Computed values

formula & space group & experimental value & functional & result \\
\hline
Gd6CoSi3 & Immm & - & r²SCAN & magnetic moment 4.64 μ_B/atom \\
strontium ferrate(IV) & P6$_{3}$/mmc & SrFeO3 (Pm-3m): band gap = 0.0 eV (film, ellipsometry) & HSE06 & Heyd–Scuseria–Ernzerhof (HSE06) energy gap E$_{g}$ 1.30 eV \\
Li$_{2}$FeGeO$_{4}$ & I2$_{1}$2$_{1}$2$_{1}$ & - & r²SCAN+U & magnetic moment 0.00 μ_B/atom \\
Sc$_{3}$Ru$_{3}$P$_{2}$N & P-62m & - & GGA-PBE & average volume per atom 14.2 A^3/atom \\